Computed values

When S substituting for Se (SSe) (site 2 of 2) in magnesium selenide (MgSe) in No. 59 (dopant: S, 2.78%) is calculated with DFT (r2SCAN), the calculated widest gap near the Fermi level is 3.277 eV and the calculated gap between filled and empty levels is 3.277 eV. As measured, undoped MgSe (zincblende, F-43m) has a band gap of 4.0 eV.
When Mg2Cd4SeTe5 in No. 25 is calculated with DFT (r2SCAN), the calculated widest gap near the Fermi level is 1.579 eV and the calculated gap between filled and empty levels is 1.579 eV.
When AlVO4 in F-43m is calculated with hybrid DFT (HSE06), the calculated widest gap near the Fermi level is 4.960 eV and the calculated gap between filled and empty levels is 4.960 eV.
We ran optB88-vdW on Se substituting for Zn (SeZn) (site 1 of 2) in Zn3Ta2O8 in No. 15 (1 of 6 replaced) and found that its calculated widest gap near the Fermi level is 1.929 eV and its calculated gap between filled and empty levels is 1.929 eV. In experiments on undoped Zn3Ta2O8 (C2/c), the band gap is 4.5 eV (powder, UV-Vis diffuse reflectance).
When InGaP2 in No. 166 is calculated with B3PW91, the calculated widest gap near the Fermi level is 1.039 eV and the calculated gap between filled and empty levels is 1.039 eV. In the lab, In0.5Ga0.5P (alloy) shows a band gap of 1.99 eV (13 K, direct).
When a neutral Te monovacancy (VTe) (site 3 of 3) in Zn6S2SeTe3 in No. 8 (supercell of 36 atoms) is calculated with DFT-PBEsol, the calculated widest gap near the Fermi level is 1.029 eV and the calculated gap between filled and empty levels is 1.029 eV.
When Te substituting for S (next to 1 Ba and 5 Sr) in BaSr3S4 in Cmmm (1 in 16) is calculated with PBE0-1/3, the calculated widest gap near the Fermi level is 4.351 eV and the calculated gap between filled and empty levels is 4.351 eV.
When MgHgS2 in No. 8 is calculated with DFT (r2SCAN), the calculated widest gap near the Fermi level is 1.486 eV and the calculated gap between filled and empty levels is 1.486 eV.
We ran DFT (LDA) on Fe substituting for Mg (FeMg) in magnesium dicarbide (MgC2) in No. 136 (1 of 16 replaced) (remark: doubtful) and found that its calculated widest gap near the Fermi level is 0.835 eV.
When Y2ScAlO6 in No. 12 is calculated with DFT-PBEsol, the calculated widest gap near the Fermi level is 4.246 eV and the calculated gap between filled and empty levels is 4.246 eV.
When Ag2CdSiS4 in Pmn21 is calculated with SOGGA, the calculated widest gap near the Fermi level is 0.984 eV and the calculated gap between filled and empty levels is 0.984 eV. When it is measured, the band gap is 2.56 eV (powder, diffuse reflectance).
When a neutral Cd vacancy (site 2 of 8) in Cd8SSeTe6 in Cm (32-atom cell) is calculated with DFT (r2SCAN), the calculated widest gap near the Fermi level is 1.270 eV and the calculated gap between filled and empty levels is 0.000 eV.
When O substituting for S (OS) in Li6S2Se in No. 12 (1 of 8 replaced) is calculated with OFR2, the calculated widest gap near the Fermi level is 3.209 eV and the calculated gap between filled and empty levels is 3.209 eV.
We ran hybrid DFT (HSE06) on a neutral Zn self-interstitial (Zn_{i}) in Cd5Zn3Se8 in No. 156 (supercell of 48 atoms) and found that its calculated widest gap near the Fermi level is 0.852 eV and its calculated gap between filled and empty levels is 0.654 eV.
When cuprous tetrachloroaluminate (CuAlCl4) in No. 82 is calculated with hybrid DFT (HSE06), the calculated widest gap near the Fermi level is 4.633 eV and the calculated gap between filled and empty levels is 4.633 eV. Experiment gives CuAlCl4 (P-42c) an optical gap of 4.39 eV (powder, diffuse reflectance).
We ran HISS on a freestanding sheet of Sn2GeS2Se4 and found that its calculated widest gap near the Fermi level is 1.538 eV and its calculated gap between filled and empty levels is 1.538 eV.
We ran DD-r2SCANH on Cd4Zn2S5Se in No. 156 and found that its calculated widest gap near the Fermi level is 1.990 eV and its calculated gap between filled and empty levels is 1.990 eV.
When Si substituting for Ga (SiGa) in gallium orthotantalate (GaTaO4) in No. 60 (1 of 8 replaced) is calculated with hybrid DFT (HSE06), the calculated widest gap near the Fermi level is 4.597 eV and the calculated gap between filled and empty levels is 0.000 eV. Experimentally, undoped GaTaO4 (P2/c) has a band gap of 4.61 eV (powder, diffuse reflectance).
When Mg2Ac4Ni2O11N in No. 6 (far configuration) is calculated with CAM-B3LYP, the calculated widest gap near the Fermi level is 4.700 eV, the calculated gap between filled and empty levels is 4.700 eV, the net spin moment of the cell is 2 μB and the largest spin moment on one atom is 0.714 μB.
When vanadium substituting for Nb in niobium(V) oxytriiodide (NbOI3) in No. 5 (1 of 6 replaced) is calculated with hybrid DFT (HSE06), the calculated widest gap near the Fermi level is 1.168 eV and the calculated gap between filled and empty levels is 1.168 eV.
When Bi5SbS4Te5 in No. 8 is calculated with MVS, the calculated widest gap near the Fermi level is 1.353 eV and the calculated gap between filled and empty levels is 1.353 eV.
We ran r2SCAN+D3(BJ) on Zn2VO4 in No. 74 and found that its calculated widest gap near the Fermi level is 0.555 eV and its calculated gap between filled and empty levels is 0.555 eV.
When a neutral H interstitial in MgNb2S4 in Pnnm (28-atom cell) is calculated with DFT-PBEsol, the calculated widest gap near the Fermi level is 0.256 eV and the calculated gap between filled and empty levels is 0.000 eV.
We ran GW (G0W0 from HSE06) on Na2ScAgF6 in No. 146 and found that its calculated widest gap near the Fermi level is 7.411 eV and its calculated gap between filled and empty levels is 7.411 eV.
We ran PBEsol+SOC on Gd substituting for Y in scheelite-type YVO4 in I41/a (1 in 4) and found that its calculated widest gap near the Fermi level is 2.754 eV and its calculated gap between filled and empty levels is 2.754 eV. When undoped YVO4 (I41/amd) is measured, the band gap is 3.7 eV (host lattice of activated phosphor).
When a neutral N vacancy (next to 3 Si) in GeSi5N8 in I-4 (28-atom cell) is calculated with DFT (r2SCAN), the calculated widest gap near the Fermi level is 1.260 eV and the calculated gap between filled and empty levels is 0.732 eV.
When Si substituting for O in wurtzite BeO in P63mc (1 in 24) is calculated with hybrid DFT (HSE06), the calculated widest gap near the Fermi level is 3.334 eV, the calculated gap between filled and empty levels is 1.986 eV, the net spin moment of the cell is 2 μB and the largest spin moment on one atom is 0.543 μB. In the lab, undoped BeO (P63mc) shows a band gap of 10.59 eV (ground-state structure, not zinc-blende; at Γ).
We ran HISS on Ga7P4As3 in No. 44 and found that its calculated widest gap near the Fermi level is 2.170 eV and its calculated gap between filled and empty levels is 2.170 eV.
When Cl substituting for O (ClO) in Na2Ba2UO2S4 in No. 2 (1 of 6 replaced) is calculated with DD-r2SCANH (remark: doubtful), the calculated widest gap near the Fermi level is 3.001 eV.
We ran GAM on a neutral Al monovacancy (VAl) (site 1 of 4) in Ga4Al4As7Sb in No. 8 (supercell of 32 atoms) and found that its calculated widest gap near the Fermi level is 0.384 eV and its calculated gap between filled and empty levels is 0.000 eV.
When Al4CO4 in Cmc21 is calculated with hybrid DFT (HSE06), the calculated widest gap near the Fermi level is 5.181 eV and the calculated gap between filled and empty levels is 5.181 eV.
When Ba2LaTaO6 in No. 148 is calculated with MS-PBEl, the calculated widest gap near the Fermi level is 3.989 eV and the calculated gap between filled and empty levels is 3.989 eV.